Computed values

WMoS4, Ga substituting for W in a sheet, 16.7% Ga by HSE => conduction band minimum below the vacuum level 5.27 eV
trigonal Cd2MgPAs(11-20) (P3m1), 8.4 Å film by DFT-LDA => ionisation energy 4.67 eV
Al4Ni3Ag (R-3m) by GGA-PBE => density of states within about 0.4 eV of the Fermi energy 0.441 states/eV per atom, Hill-averaged shear modulus G_H 60.59 GPa, aggregate Young's modulus Y (VRH) 157.3 GPa, C11 200.4 GPa, C12 90.93 GPa, C13 76.25 GPa
Sr2CuWO6 (I4/m) by vdW-DF-cx => maximum local spin moment 0.000 μ_B; vs expt.: ordered moment = 0.57 μB (for Cu, 3 K, high-flux neutron powder diffraction)
MgZnO2 (R-3m), neutral Li interstitial, under -1.6% of biaxial strain in the (0001) plane ({111} on the underlying cubic axes), 28-atom cell, from the pure elements by MACE-MPA-0+D3(BJ) (machine-learned potential) => defect formation energy 1.58 eV
orthorhombic W3V(010) (Cmmm), 8.9 Å film by DFT-LDA => work function φ 4.72 eV
orthorhombic GeTiO4(100) (Cmmm), 12.8 Å film by GGA-PBEsol => surface energy γ 0.63 J/m^2
NbVN2 (P-6m2), (11-20) surface, 4.3 Å film by GGA-PBE => density of states within about 0.2 eV of the Fermi energy 0.890 states/eV per atom
trigonal Pb2SnSi3Ge6 (P31m), neutral Pb vacancy, 36-atom cell by HSE03 => maximum local spin moment 0.053 μ_B
trigonal AlGa2As3 (P3m1), neutral As vacancy (next to 1 Al and 3 Ga), 24-atom cell by GGA-PBE (remark: doubtful) => net μ_spin per cell 0.311 μ_B, maximum local spin moment 0.029 μ_B
tetragonal NbTaC2(110) (P4/mmm), 8.9 Å film by GGA-PBEsol => surface energy γ 1.78 J/m^2
Mg2ZnO3 (P-3m1), (11-20) surface, 4.5 Å film by HSE => calculated smallest valence-to-conduction band gap at the same k-point 1.948 eV
MgZnNi4O8 (I-4) by DFT-LDA (remark: doubtful) => average volume per atom 9.5 Å^3/atom
willemite-II silicon nitride, neutral Si vacancy, 28-atom cell by PBE+D3 => net μ_spin per cell 4 μ_B, maximum local spin moment 0.711 μ_B
orthorhombic TiZrSi2 (Pmn21) by GGA-PBE => heat of formation -0.84 eV atom⁻¹
rock-salt TiC (Fm-3m), Ta substituting for Ti, 1 in 16 by PET-MAD-S 1.6 (machine-learned potential) => substitution energy E_sub 0.08 eV
InGaSSe (R3m), sheet, 1 layer by PBE+D3(BJ) => harmonic mean of the directional hole effective masses 0.289 m₀
In2BiTe3 (P-3m1), (10-10) surface, 15.3 Å film by GGA-PBE (remark: doubtful) => density of states within about 0.2 eV of the Fermi energy 0.312 states/eV per atom
rock salt hafnium carbide(001) (Fm-3m), 6.9 Å film by GGA-PBEsol => calculated band-gap energy 0.00 eV
Mg5ZnO6 (Amm2) by r²SCAN => calculated widest gap in the density of states around E_F 2.732 eV, calculated energy of the lowest unoccupied state relative to the highest occupied state 2.732 eV
trigonal Ge5Si3 (P3m1) by GLLB-SC => calculated widest gap in the density of states around E_F 0.493 eV, calculated energy of the lowest unoccupied state relative to the highest occupied state 0.493 eV
HfZrO4 (Cmmm), (100) surface, 13.8 Å film by rev-vdW-DF2 => surface energy γ 1.23 J/m^2
monoclinic lead selenite (P21/m) by optB88-vdW => calculated band-gap energy 2.68 eV; vs expt.: band gap = 3.17 eV
tetragonal B4AsPSb2 (P-42m) by GGA-PBEsol => mixing enthalpy with respect to P-4m2 B2AsSb and P-4m2 B2PSb 1.353 meV atom⁻¹